With DFT (r2SCAN), we obtain for Zr6CO2 (space group P-31m) a volume of 16.3 Å³ per atom.

With EAM (force field), we obtain for CoCu5 (space group P2/m) a volume of 11.7 Å³ per atom.

Calculations on HfSnO4 (space group I-4m2) with DFT (PBEsol) yield a volume of 13.9 Å³ per atom.

Calculations on CaSc2SnO6 (space group R3) with DFT (PBEsol) yield a volume of 12.3 Å³ per atom.

Calculations on TiRh5 (space group Cmmm) (at 5 GPa) with DFT (r2SCAN) yield a volume of 13.6 Å³ per atom.

With DFT (PBEsol), we obtain for β-MoB (space group Cmcm) (+1.2% biaxial strain in the (100) plane) a volume of 10.3 Å³ per atom. As measured, unstrained MoB (I41/amd) has a volume of 10.23 Å³/atom (diffraction).

Calculations on NiAl5 (space group P-3m1) with DFT (r2SCAN) yield a volume of 14.7 Å³ per atom.

Calculations on Na2Li2HfO4 (space group C2/m) with PET-OMat-S (machine-learned potential) yield a volume of 12.2 Å³ per atom.